First-principles data

With r2SCAN, we obtain for CrCoCu₂O₄ in C2/m, no. 12 (-2.4% equibiaxial strain in (001)) a highest Γ-point phonon frequency of the simulation cell of 747.2 cm⁻¹, a largest on-site spin moment of 2.463 μ_B, a strain energy Es of 10.88 meV atom⁻¹ and an avg. in-plane stress (+ = tension) of -7.319 GPa.
With MS-PBEl, we obtain for pyrite-type MgO₂ (-1.5% equibiaxial strain in (001), other strain components zero) a calculated bandgap of 4.54 eV. Experiment gives MgO2 (Pa-3) an optical gap of 4.41 eV (nanostructure, UV-Vis absorption).
Calculations on Sn₂HfGeO₈ in P2/m, no. 10 with PBEsol yield a shear sound speed (polycrystalline) of 3.675 km/s and a Debye temperature from elastic constants of 540.4 K.
With PBEsol, we obtain for WNb₅C₃N₃ in P3m1, no. 156 an E_form of -0.84 eV/atom.